AlBN2 [R3m, no. 160], neutral N monovacancy (next to 1 Al and 3 B), 28-atom supercell by DFT (PBE) (remark: doubtful: the moment doesn't fit the electron count, so bands are partly filled on this k-mesh) -> net spin magnetisation per cell 0.530 μB, largest local magnetic moment (spin contribution) 0.044 μB
GeC [P63/mmc], sheet, 3 layers by HSE06 hybrid DFT -> theoretical min. direct gap 1.433 eV
Re7B3 [P63mc, no. 186], neutral B monovacancy, 40-atom simulation cell, B-rich chemical potentials by DFT (PBEsol) -> formation energy 1.3 eV
ST12 Ge by PET-OMat-S (machine-learned potential) -> V/N 22 Å^3/atom [measured: volume 20.45 Å³/atom (diffraction)]
ordered W0.5Mo0.5Ge0.5Si1.5 [P4mm, no. 99] by PET-MAD-S 1.6 (machine-learned potential) -> V/N 14 Å^3/atom
Cu5Ca [P6/mmm, no. 191] by revPBE -> density of states within about 0.4 eV of the Fermi energy 0.394 states/eV per atom
Al3Ag(001) surface [C2/m, no. 12], film 9.6 angstroms in thickness by DFT (PBEsol) -> surface energy γ 1.0 J m⁻²
ZnHgCdTe3 [Imm2, no. 44] by Stillinger-Weber (force field) -> V/N 32 Å^3/atom